Computed values

Calculations on ordered Hf0.75Zr0.25Sb0.5As0.5 (No. 164) ((10-10) in-plane biaxial strain of +1.5%) with DFT (PBEsol) yield a V/N of 22 Å3/atom.

Calculations on the W-Pt compound W8Pt (No. 139) (under an applied pressure of 16 GPa) with DFT (r2SCAN) yield a V/N of 15 Å3/atom.

With PET-OMat-S (machine-learned potential), we obtain for Ru2YGeC (No. 63) a V/N of 16 Å3/atom.

With DFT (r2SCAN), we obtain for Nb2MoRu (Fm-3m) a V/N of 16 Å3/atom.

Calculations on MgPd2Zn (Fm-3m) with DFT (r2SCAN) yield a V/N of 15 Å3/atom.

With WC, we obtain for the cesium silver rhodium fluoride Cs2AgRhF6 (No. 225) a V/N of 17 Å3/atom.

With DFT (r2SCAN), we obtain for ordered In0.2Ga0.8N (No. 8) a V/N of 12 Å3/atom.

Calculations on ordered NiMo0.75W0.25S4 (No. 5) with BEEF-vdW yield a V/N of 17 Å3/atom.

With rVV10, we obtain for C4H12Br6O4Ta2 (P-1) a V/N of 15 Å3/atom. Measurements on it find a volume of 14.38 Å³/atom (100 K, diffraction).

With MACE-MPA-0 (machine-learned potential), we obtain for the zirconium yttrium selenide Zr2YSe4 (No. 10) a V/N of 25 Å3/atom.

With HISS, we obtain for ZrCrP (Pnma) a V/N of 16 Å3/atom.

With r²SCAN+rVV10, we obtain for the zirconium chromium nickel telluride ZrCrNi4Te6 (No. 6) (remark: doubtful) a V/N of 23 Å3/atom.

Calculations on the Sc-Pd-Pt compound Sc4PdPt3 (No. 166) with SG4 yield a V/N of 17 Å3/atom.

With r²SCAN+D3(BJ), we obtain for ordered ZrI0.5Cl0.5Br2 (No. 8) a V/N of 32 Å3/atom.

With PET-OMat-S (machine-learned potential), we obtain for the lanthanum rhodium silicide LaRh2Si2 (No. 139) a V/N of 18 Å3/atom.

With DFT (PBEsol), we obtain for the Fe-Pt-Ni compound Fe3PtNi2 (No. 65) a V/N of 12 Å3/atom.

With DFT (r2SCAN), we obtain for the Pd-In compound Pd7In (No. 139) (uniaxial [001] strain of -1.5%) a V/N of 15 Å3/atom.

Calculations on the Co-Al compound Co2Al3 (No. 164) ((11-20) in-plane biaxial strain of -1%) with MACE-MPA-0 (machine-learned potential) yield a V/N of 14 Å3/atom.

Calculations on GeSi5 (P2/c) with Tersoff (force field) yield a V/N of 20 Å3/atom.

With hybrid DFT (HSE06), we obtain for Pb2HgS2Cl2 (C2/m) (+2% biaxial strain in the (001) plane) a V/N of 33 Å3/atom.

Calculations on the strontium lanthanum titanium oxide SrLa2TiO6 (No. 148) with DFT (PBEsol) yield a V/N of 14 Å3/atom.

Calculations on URbO3Cl (No. 11) with MACE-MPA-0 (machine-learned potential) yield a V/N of 23 Å3/atom. Experiment gives it a volume of 20.88 Å³/atom (296 K, diffraction).

Calculations on LiBSe2 (No. 122) (uniaxial [001] strain of -1.5%) with MACE-MPA-0 (machine-learned potential) yield a V/N of 18 Å3/atom.

With SevenNet-0 (machine-learned potential), we obtain for LaPtAu2 (C2/c) (at 4.5 GPa) a V/N of 21 Å3/atom.